First-principles data

## ordered InSe0.75S0.25 [#156]
TPSS results
hole effective mass (harmonic mean over directions): 0.174 m₀

## Ag3Cu3Sn2 [#25]
MACE-MPA-0 (machine-learned potential) results
shear modulus (VRH average): 20.84 GPa
Hill Young's modulus E_H: 57.40 GPa

## Mg2SnSiN4 [#82], P = 4 GPa
DFT (PBEsol) results
(V − V_0)/V_0: -2.457 %

## CsCl-type ScAl, +2.4% biaxial strain parallel to (001)
DFT (PBEsol) results
cell volume per atom: 19.0 A^3/atom

## Al6PAs3Sb2 [#8]
DFT (PBE) results
lattice parameter a: 17.98 angstrom
lattice constant b: 4.143 angstrom
cell length c: 8.305 angstrom
calculated density: 3.646 g/cc
mean nearest-neighbour (NN) spacing: 2.489 angstrom
conventional unit cell angle β: 103.3 degrees

## TiNbO4 [#65]
DFT (PBE) results
E_f: -2.79 eV/atom

## LuScTa2O8 [#5], -3% (001) biaxial strain, out-of-plane dimension fixed
DFT (PBE) results
hole effective mass (harmonic mean over directions): 2.180 m₀
half-trace of the in-plane stress tensor (compression negative): -12.44 GPa

## zinc(II) oxide, under uniaxial strain of -1.5% in the [11-20] direction
DFT (PBEsol) results
lowest optical-branch frequency at the BZ center (negative for an imaginary mode): 86.22 cm⁻¹

## YSc4InN6 [C2]
revPBE results
hole effective mass (harmonic mean over directions): 0.453 m₀

## In2Ga3AlN6 [#8], -1.2% biaxial strain parallel to (100)
DFT (PBE) results
electron band mass: 0.13 m₀

## Ni2GeSi [Pmn21], +2% biaxial strain in the (010) plane, other dimensions held
DFT (PBE) results
electronic density of states near the Fermi level (within about 0.2 eV): 0.288 states/eV per atom

## half-Heusler ScAuSn [F-43m], +3% uniaxial strain along [001]
RPBE results
cell volume per atom: 23.8 A^3/atom
experimental value: unstrained ScAuSn (F-43m): volume 22.04 Å³/atom (diffraction)

## simple cubic tin
PET-OMat-S (machine-learned potential) results
incompressibility: 47 GPa
experimental value: Sn (β, I41/amd): bulk modulus 58.2 GPa (293 K)

## RbLiTa2O6 [#155], with the lattice vectors of KLiTa2O6
HSE06@PBE results
computed electronic band gap: 4.26 eV

## Pb2ZrSnO6 [#38], -0.75% biaxial strain parallel to (100)
PET-OMAD-S (machine-learned potential) results
cell volume per atom: 13.9 A^3/atom

## rhombohedral graphite (C) [R-3m], +1% biaxial strain in the (0001) plane
r2SCAN meta-GGA results
computed electronic band gap: 0.00 eV
experimental value: unstrained C (diamond, Fd-3m): band gap 5.5 eV (300 K)